{"formula": "HfPdAu2", "sg": "Pmmn", "case": "neutral Au vacancy, 32-atom cell", "xc": "HSE", "near-Fermi-level density of states (DOS, window half-width ≈ 0.4 eV) [states/eV per atom]": 0.343}
{"formula": "NiO", "sg": "R-3m", "xc": "M08-HX", "computed maximum bandgap in the neighbourhood of the Fermi energy [eV]": 9.094, "computed E_gap (HOMO-LUMO) [eV]": 9.094, "largest on-site spin moment [μB]": 1.706, "experiment": "band gap 4.0 eV (powder, O K-edge x-ray emission and absorption), ordered moment 1.8 μB (NaCl type, rhombohedrally distorted, for Ni)"}
{"formula": "In4Al7GeP12", "sg": "P1", "case": "middle pair", "xc": "HSE", "remark": "doubtful: the reference from which the result counts may be unsound", "defect–defect interaction energy (negative if attractive) [eV]": -0.323}
{"formula": "SnCdAsSb", "sg": "I212121", "xc": "PET-OMAD-S+D3(BJ) (machine-learned potential)", "polycrystalline shear modulus in the Voigt-Reuss-Hill approximation [GPa]": 19.55, "VRH-averaged elastic modulus E [GPa]": 52.07, "Poisson's ratio (Hill)": 0.332}